DFT results

## Pr2RbTe3 [P-3m1, No. 164]
r2SCAN+rVV10 results
remark: 4f moments left out
net magnetic moment μ: 0.0 μB/atom

## AuLa(111) slab [Cmcm, No. 63]
r2SCAN meta-GGA results
WF: 2.9 eV

## GaLa2N3 [C2/c, No. 15]
r2SCAN meta-GGA results
incompressibility: 132 GPa

## Cu2ZnSnSe4 [I-42m]
r2SCAN meta-GGA results
shear modulus of elasticity: 27 GPa
modulus of elasticity: 70 GPa

## UB12 [Fm-3m], compare: elements
DFT (PBEsol) results
PBEsol equilibrium volume: 7.82 Å3/atom
PBEsol formation energy: -0.268 eV atom⁻¹
PBEsol max. site moment: 0.00 μ_B
lab value: volume = 8.01 Å³/atom (diffraction), formation enthalpy = -433.2 kJ/mol, or -0.3454 eV/atom (298 K)

## Al2Ni3Ca [P6/mmm, No. 191]
r2SCAN+rVV10 results
density ρ: 5.07 g/cm³
energy relative to the most stable decomposition products: 26 meV/atom
E_coh per atom: 4.53 eV atom⁻¹
Fermi-level density of states: 0.29 per eV per atom

## ZnSc2O4 [Fd-3m]
the study of doping limits (r2SCAN, against HSE06's band edges) results
n-type doping limit below the conduction band minimum: 1.11 eV
p-type doping limit above the VBM: 1.86 eV

## NiTeO4(10-1) slab [P21/c, No. 14], on: anion
r2SCAN+U results
ΔE_ads (CH3, anion site): 0.04 eV